Computed values

compound; symmetry; case; measured; functional; remark; mean atomic volume [Å3/atom]
MnFe2PdNi2; Cm, monoclinic; +2.4% biaxial strain in the (001) plane; -; DFT-PBEsol; -; 12.1
TaWTe8; P422, tetragonal; -0.5% uniaxial strain along [001]; -; SevenNet-0 (machine-learned potential); doubtful: it relaxed to a cell whose proportions differ from the given one's by over 8%; 30.2
ZrCu2Ag; Fm-3m, cubic; -; -; DFT-PBEsol; -; 15.3
LiLa2ZnGa2; P-6m2, hexagonal; -; -; DFT-PBE; -; 24.1
PtNi3Al4; R3, rhombohedral; +1% uniaxial strain along [0001]; -; DFT-PBEsol; -; 12.7
ZrSi2O6; C222, orthorhombic; -; -; DFT-PBEsol; -; 17.2
TiMo3N4; P-6m2, hexagonal; +2% biaxial strain in the (11-20) plane; -; PET-MAD-S 1.6 (machine-learned potential); -; 10.2
NbWSe4; P-6m2; +1.2% biaxial strain in the (0001) plane; -; GFN1-xTB (tight binding); -; 18.7
Ag2AsO3F; C2/c, monoclinic; -1.5% uniaxial strain along [100]; -; DFT-PBEsol; -; 14.0
Ca5Ga2As6; Pbam, orthorhombic; at 1 GPa; Ca5Ga2As6 (Pbam) at ambient pressure: volume 23.90 Å³/atom (diffraction); DFT-PBEsol; -; 23.0
Hf2ZrTiN4; P2/m; +1% biaxial strain in the (001) plane; -; PET-OMAD-S (machine-learned potential); -; 11.1
MoSnS4; P2/m; -; -; vdW-DF; -; 23.4